Simulation summary

## PtLa₂O₄ [#64], element: O, site: O2
BSE on r2SCAN results
energy of the first O K-edge peak below the conduction band minimum (BSE): 0.4 eV
O K-edge XLD: 2.17 Mb

## GaSc₄O [#63]
DFT-r2SCAN results
computed E_g: 0.00 eV

## Au₄Pt₂Ca [#139]
DFT-r2SCAN results
ΔE_f: -0.41 eV atom⁻¹

## MgBON [#29]
DFT-HSE06 results
magnetic moment per atom: 0.00 μ_B/atom

## Sc₃C [#166]
DFT-r2SCAN results
largest local moment: 0.67 Bohr magnetons
μ_0M_s: 0.00 T
Fermi-level spin polarization magnitude: 0.00 %
energy advantage of parallel spin alignment over the best alternative arrangement: -30 meV per magnetic atom

## VSb₂O₅ [#62]
derived from displacements and Berry phases for the dielectric response (r2SCAN+U) results
lowest polar transverse optical phonon frequency ω_TO: 45 cm⁻¹

## FeMnCsF₆ [#74]
r2SCAN+U results
average volume per atom: 16.6 Å3/atom

## MgRb₃H₅ [#140]
DFT-r2SCAN results
optical dielectric constant calculated with r2SCAN: 2.71

## Sr2IrGa [Amm2]
r2SCAN, from the Fermi surface results
direction-averaged plasma frequency: 2.97 eV

## cobalt antimonate [#162]
r2SCAN+U results
phonon mean free path at 50% cumulative lattice thermal conductivity at room temperature (BTE, r2SCAN+U): 47.3 nm
four-phonon contribution to the total scattering rate of heat-carrying phonons at room temperature (BTE, r2SCAN+U): 5.3 %

## Be2TeSe [I-42d]
r2SCAN+rVV10 results
shear modulus G: 49 GPa
Young's modulus E: 120 GPa

## MnAg₂SiS₄ [#82]
DFT-HSE06 results
computed minimum vertical gap between the valence and conduction bands: 3.08 eV
computed band gap with SOC: 2.88 eV

## AlYS₃ [#62]
DFT-r2SCAN results
ΔE_f: -1.70 eV atom⁻¹

## boron subarsenide (B₆As), (101̄4) slab
r2SCAN+rVV10 results
remark: may be polar
surface energy γ: 2.97 J m⁻²

## Sr3Zn2Bi4 [C2/m]
r2SCAN+rVV10 results
shear modulus G: 20 GPa
Young's modulus E: 52 GPa

## triiron silicide [#223]
DFT-r2SCAN results
mass density: 6.99 g/cm^3
decomposition energy ΔE_d (compound minus competing phases): -28 meV/atom
E_coh: 4.88 eV atom⁻¹
DOS(E_F): 0.39 per eV per atom
measured: Fe3Si (Fm-3m): density 7.24 g/cm³ (X-ray)

## Ti₄Pb₂O₉F₂ [#12]
r2SCAN's bands fitted to HSE06's (with spin-orbit coupling) results
input bandgap (HSE06+SOC): 3.69 eV

## Ti₈O₁₃ [#148]
DFT-HSE06 results
computed minimum vertical gap between the valence and conduction bands: 0.63 eV

## Rh₂Mg [#62]
r2SCAN+rVV10 results
mass density: 8.83 g/cm^3
decomposition energy ΔE_d (compound minus competing phases): 123 meV/atom
E_coh: 4.68 eV atom⁻¹
DOS(E_F): 1.06 per eV per atom

## Ir₇Y₄Ge₆ [#229]
DFT-r2SCAN results
highest zone-centre vibrational wavenumber excluding the longitudinal-optical (LO) shift: 251 cm⁻¹
wavenumber of the softest optical phonon: 64 cm⁻¹
frequency ω for in-phase motion of yttrium and its periodic copies: 163.6 cm⁻¹

## Tm2Ni2Sn [P4/mbm]
isotropic Eliashberg theory in r2SCAN results
superconducting transition temperature from isotropic Eliashberg theory: 0.2 K

## Zr₃ON [#148]
r2SCAN+rVV10 results
average volume per atom: 14.3 Å3/atom

## Sn₂Hg₂Sb₃P [#5]
Boltzmann equation in r2SCAN+rVV10 results
remark: without scattering by electrons; metallic, and in good metals electrons carry most of the heat; the lattice part leaves out scattering by electrons, so may be too high
κ_L anisotropy (max/min) at room temperature from the r²SCAN phonon BTE: 1.17
lowest directional κ_L at room temperature (r2SCAN, phonon BTE): 0.65 W/mK
direction-averaged lattice thermal conductivity κ_L at room temperature from dispersion-corrected r2SCAN: 0.718 W/mK

## FeSi-type ruthenium monosilicide, (211) slab
DFT-r2SCAN results
remark: may be polar
surface energy γ: 2.51 J m⁻²

## B20 RuGe
DFT-HSE06 results
computed minimum vertical gap between the valence and conduction bands: 0.70 eV
measured: band gap 0.15 eV (B20 cubic, ceramic, electrical resistivity)

## Al₄Y₄O₁₁ [#1]
DFT-r2SCAN results
r2SCAN-BTE κ_l ∥ a at room temperature: 9.28 W/mK
lattice thermal conductivity along the b axis at room temperature (BTE, r2SCAN): 7.57 W/mK
κ_L along c at room temperature (r2SCAN-BTE): 10.41 W/mK
thermal-conductivity-weighted median phonon mean free path at room temperature from r2SCAN BTE calculations: 97.9 nm
average LTC at room temperature excluding isotope scattering, from r2SCAN Boltzmann transport calculations: 9.09 W/mK
Γ_4ph/Γ_total of heat-carrying phonons at room temperature (r2SCAN, BTE): 3.0 %

## BeHgSe₂ [#122]
r2SCANh results
computed E_g: 1.92 eV

## Cu₃Ni₂Ba [#191]
r2SCAN, from the optical spectrum results
intraband plasma energy ħω_p: 4.08 eV

## Sc3ZrN4 [Pm-3m]
DFT-r2SCAN results
mass density: 5.09 g/cm^3
decomposition energy ΔE_d (compound minus competing phases): -5 meV/atom
E_coh: 6.78 eV atom⁻¹
DOS(E_F): 0.13 per eV per atom

## Ru₃Mn [#194], (101̄0) slab
DFT-r2SCAN results
surface energy γ: 2.69 J m⁻²

## NiMgP₄O₁₂ [#15], temperature: 300, mass of: Mg, mass: 58.7
Boltzmann equation in r2SCAN+U, with Mg's mass set to 58.7 results
r2SCAN+U BTE mode-averaged phonon linewidth normalized by frequency at room temperature with mass substitution on one element: 2.18 %
interband tunnelling share of the lattice thermal conductivity at room temperature (Boltzmann equation, r²SCAN+U, modified mass for one element): 16.50 %
ratio of four-phonon to total scattering for heat-transporting modes at room temperature in an r2SCAN+U BTE calculation with the mass of one atomic species altered: 19.7 %
mean free path Λ_50 at which the normalised cumulative κ_lat reaches 0.5 (r²SCAN+U BTE, one element's mass modified, T = 300 K): 19.4 nm

## Sn₃Ti₅ [#193]
DFT-r2SCAN results
magnetic moment per atom: 0.00 μ_B/atom